## gamma-GaSe, biaxially strained by -1% in the (0001) plane
r2SCAN+D3(BJ) results
calculated minimum vertical band gap: 1.701 eV
observed: unstrained GaSe (R3m): band gap 2.0 eV

## P2 Zn3 in Pn-3m, No. 224
GGA-PBEsol results
cell volume per atom: 17.7 Å³ per atom
observed: P2 Zn3 (P42/nmc): volume 18.59 Å³/atom (diffraction)

## Cl2 Cu1 Li1 in R-3m, No. 166, at a pressure of 9 GPa
HSE06 results
calculated band gap E_g: 4.62 eV

## Mo2 O12 S1 Te1 in I4mm, No. 107
GGA-PBEsol results
remark: doubtful: it includes the strain energy of another functional's geometry
E_f: -1.06 eV/atom

## K2RbBiI6 in Fm-3m
PBEsol0 results
calculated minimum vertical band gap: 4.192 eV

## C2 Si1 Ti1 in P-4m2, No. 115
PET-OMat-S (machine-learned potential) results
lowest Γ-point phonon frequency excluding acoustic modes (imaginary reported as negative): 242.2 cm-1

## Mo1 S4 V1 in P-6m2, No. 187, at a pressure of 0.5 GPa
rev-vdW-DF2 results
density of states within about 0.2 eV of the Fermi energy: 0.347 states/eV per atom
spin polarisation in the vicinity of the Fermi level: -35.30 %
highest spin magnetic moment among all atomic sites: 0.653 Bohr magnetons

## body-centered cubic La, at a pressure of 2 GPa
GGA-PBEsol results
calculated band gap E_g: 0.00 eV
observed: La (γ, Im-3m) at ambient pressure: band gap 0 eV (metallic, no gap)

## Na1 Nb1 O3 in Pm-3m, No. 221
LDA results
cell volume per atom: 11.8 Å³ per atom
observed: volume 12.24 Å³/atom (diffraction)

## Ba2YInSe5 in Cmc21, +1% biaxial strain in the (001) plane, other dimensions held
LDA results
reciprocal of the direction-averaged inverse hole effective mass: 0.498 m0

## fcc Sn
PBEsol+SOC results
remark: doubtful
mean Fermi speed: 14.56 10⁵ m/s

## YIn5N6 in P2/m
HSE06 results
calculated band gap E_g: 1.00 eV

## CuPt-type In0.5Ga0.5P, +1% strain applied along the [0001] axis
GLLB-SC results
electron effective mass: 0.11 m0
observed: In0.5Ga0.5P (partially ordered, R3m): electron mass 0.08 m_e (film, from linear shift of interface free-electron to acceptor line in GaAs/In0.5Ga0.5P heterostructure, magneto-photoluminescence)

## Hf1 O3 Pb1 in I4/m, No. 87
r²SCAN results
reciprocal of the direction-averaged inverse hole effective mass: 1.174 m0

## CSi2N4 in P21/m
GFN1-xTB (tight binding) results
remark: without LO-TO splitting
highest phonon wavenumber at q = 0 (without LO–TO splitting): 1099 cm-1

## La1 Li1 P2 Pb1 in Pmmm, No. 47, +1.5% [100] uniaxial strain, lateral dimensions fixed
PET-MAD-S 1.6 (machine-learned potential) results
E_strained − E_unstrained: 1.699 meV/atom
longitudinal stress in uniaxial tension (+) or compression (−): 1.606 GPa

## Ge2 O6 Sn1 in C2, No. 5, biaxially strained by +2% in the (010) plane
PBE0@PBE results
calculated minimum vertical band gap: 5.171 eV

## MgZnO2 in P-3m1
WC results
electron effective mass: 0.30 m0

## ordered Cd0.5Hg0.5Te in R-3m, No. 166
GGA-PBE results
E_f: -0.14 eV/atom

## Cu2 Sc1 in I41/amd, No. 141
GGA-PBE results
E_f: -0.14 eV/atom

## In4PSb2As in Pm
PBEsol+D3(BJ) results
E_f: -0.05 eV/atom

## Nb1 S3 Te1 W1 in P3m1, No. 156
LDA results
density of states within about 0.2 eV of the Fermi energy: 0.465 states/eV per atom

## PdFe2 in C2/c
EAM (force field) results
lowest Γ-point phonon frequency excluding acoustic modes (imaginary reported as negative): 85.30 cm-1

## ordered Na0.75Li0.25S in P-6m2, No. 187, -3% [0001] uniaxial strain, lateral dimensions fixed
GGA-PBEsol results
remark: doubtful
mean electronic dielectric constant ε_∞: 4.529

## ordered InSe0.5S0.5, freestanding sheet, uniaxial strain ε_yy = +4%, y in-plane and ⊥ shortest lattice vector
GGA-PBEsol results
transverse in-plane strain ε_trans: -0.989 %

## Ba3 O9 Sn1 Ti2 in Cmmm, No. 65, -2.4% strain applied along the [100] axis
optB88-vdW results
calculated band gap E_g: 2.34 eV

## La2TiO5 in Pnma, +1% biaxial strain in the (001) plane
GGA-PBEsol results
cell volume per atom: 15.3 Å³ per atom
observed: unstrained La2TiO5 (Pnma): volume 15.46 Å³/atom (293 K, diffraction)

## ZrN in P63/mmc, +1% uniaxial strain along [0001]
LDA results
cell volume per atom: 12.2 Å³ per atom
observed: unstrained ZrN (Fm-3m): volume 11.99 Å³/atom (diffraction)

## Cd1 Mo1 O6 Se1, freestanding sheet, in-plane ε_xx = ε_yy = +1.5%
LDA results
electron affinity: 5.59 eV

## C7 Si1 in P-43m, No. 215
LDA results
calculated minimum vertical band gap: 2.826 eV

## Ag1 Mg1 Zn2 in Fm-3m, No. 225
r²SCAN results
density of states within about 0.2 eV of the Fermi energy: 0.220 states/eV per atom
mean Fermi speed: 13.31 10⁵ m/s

## ordered Ge2.5Si0.5N4 in R-3m, No. 166, biaxially strained by -1.5% in the (0001) plane
PBE+D3(BJ) results
calculated band gap E_g: 2.08 eV